r²SCAN gives Ti2IrTl (I4/mmm, tetragonal) a volume of 18 Å³/atom.

r²SCAN predicts that MoB2O6 (Pnma, orthorhombic) has an energy above competing phases of 41 meV/atom.

a hybrid's calculation of manganese's light (HSE06 ΔSCF on r2SCAN+U's structure, scaled to measurement) predicts that Li10Mg(PO4)4 (Pm, monoclinic) has an energy of Mn²⁺'s emission of 2.31 eV.

r2SCAN+U+rVV10 predicts that CuCrO4 (P21/m, monoclinic) has a shear modulus of 38 GPa and a Young's modulus of 96 GPa.

r²SCAN gives TiSe3 (P21/m, monoclinic) a barrier to sliding of 1.13 meV/Å² and a barrier to sliding, at the harder gap if there are two of 1.13 meV/Å².

r²SCAN gives the (101) surface of Sc2Fe3Si5 (P4/mnc) a surface energy of 1.6 J/m2.

HSE06 predicts that Ho3Ac(OH)12 (P-6, hexagonal) (remark: 4f levels left out) has a theoretical band gap of 5.3 eV.

r2SCAN+rVV10 gives LiMg10O9(OH)F2 (R-3m) a formation energy of -3.0 eV/atom.

r²SCAN predicts that Sc3Ni13B2 (0001) (P6/mmm, hexagonal) (remark: on the ScNi2 side of (0001), with the saddle 0.30 eV below the gas) has a barrier to splitting gaseous NH3 in r2SCAN of 0.00 eV.

r²SCAN gives Ca2Hg5In (001) (Pmmn, orthorhombic) an adsorption energy of whole CO2 in r2SCAN of -0.60 eV.

r2SCAN+rVV10 predicts that NaTh2Ga2Ge2N2 (P-3m1, trigonal) has a volume of 21 Å³/atom.

r²SCAN gives OI-TiO2 (Pbca) a density of 4.78 g/cm³, an energy above competing phases of 87 meV/atom and a cohesive energy of 6.69 eV/atom. In experiments on it, the density is 4.14 g/cm³ (brookite). In experiments on TiO2 (phase not stated), the cohesive energy is 6.45 eV per atom (heats of formation).